Computed values

## Zr2N (P42/mnm)
DFT-r2SCAN results
electrical resistivity along the a axis at room temperature: 44 μΩ·cm
ρ_c(300 K): 16 μΩ·cm

## rhombohedral Ni3Se2 (R32)
DFT-r2SCAN results
electrical resistivity along the a axis at room temperature: 16 μΩ·cm
ρ_c(300 K): 18 μΩ·cm

## Sr2NiCuSb2 (P-6m2)
DFT-r2SCAN results
electrical resistivity along the a axis at room temperature: 16 μΩ·cm
ρ_c(300 K): 790 μΩ·cm

## rhombohedral Fe6Si (No. 166)
DFT-PBEsol results
electrical resistivity along the a axis at room temperature: 20 μΩ·cm
ρ_c(300 K): 58 μΩ·cm

## tetragonal CoGa3 (No. 136)
DFT-r2SCAN results
electrical resistivity along the a axis at room temperature: 71 μΩ·cm
ρ_c(300 K): 70 μΩ·cm

## orthorhombic SrPd (No. 63)
DFT-r2SCAN results
electrical resistivity along the a axis at room temperature: 33 μΩ·cm
b-axis resistivity at room temperature: 31 μΩ·cm
ρ_c(300 K): 21 μΩ·cm

## tetragonal PrOs2Si2 (No. 139)
DFT-r2SCAN results
electrical resistivity along the a axis at room temperature: 21 μΩ·cm
ρ_c(300 K): 10 μΩ·cm

## Sc2NiAg (P4/mmm)
DFT-r2SCAN results
electrical resistivity along the a axis at room temperature: 21 μΩ·cm
ρ_c(300 K): 21 μΩ·cm

## orthorhombic Y4GaGe3 (No. 25)
DFT-r2SCAN results
electrical resistivity along the a axis at room temperature: 16 μΩ·cm
b-axis resistivity at room temperature: 100 μΩ·cm
ρ_c(300 K): 53 μΩ·cm

## Y2RuIrIn (Imm2)
DFT-r2SCAN results
electrical resistivity along the a axis at room temperature: 42 μΩ·cm
b-axis resistivity at room temperature: 44 μΩ·cm
ρ_c(300 K): 42 μΩ·cm

## Co5Ir (Amm2)
DFT-PBEsol results
electrical resistivity along the a axis at room temperature: 21 μΩ·cm
b-axis resistivity at room temperature: 16 μΩ·cm
ρ_c(300 K): 20 μΩ·cm

## hexagonal BaPd3Ag2 (No. 191)
DFT-r2SCAN results
electrical resistivity along the a axis at room temperature: 20 μΩ·cm
ρ_c(300 K): 9.9 μΩ·cm

## hexagonal InZr3N2 (No. 194)
DFT-r2SCAN results
electrical resistivity along the a axis at room temperature: 88 μΩ·cm
ρ_c(300 K): 94 μΩ·cm

## Ni2AuSn4 (R-3m)
PBEsol + spin-orbit coupling results
electrical resistivity along the a axis at room temperature: 8.9 μΩ·cm
ρ_c(300 K): 20 μΩ·cm

## tetragonal NbSiAs (No. 129)
DFT-r2SCAN results
electrical resistivity along the a axis at room temperature: 37 μΩ·cm
ρ_c(300 K): 52 μΩ·cm
lab value: resistivity = 410 μΩ cm (300 K)

## rhombohedral Y8C3OSe4 (No. 166)
DFT-r2SCAN results
electrical resistivity along the a axis at room temperature: 32 μΩ·cm
ρ_c(300 K): 44 μΩ·cm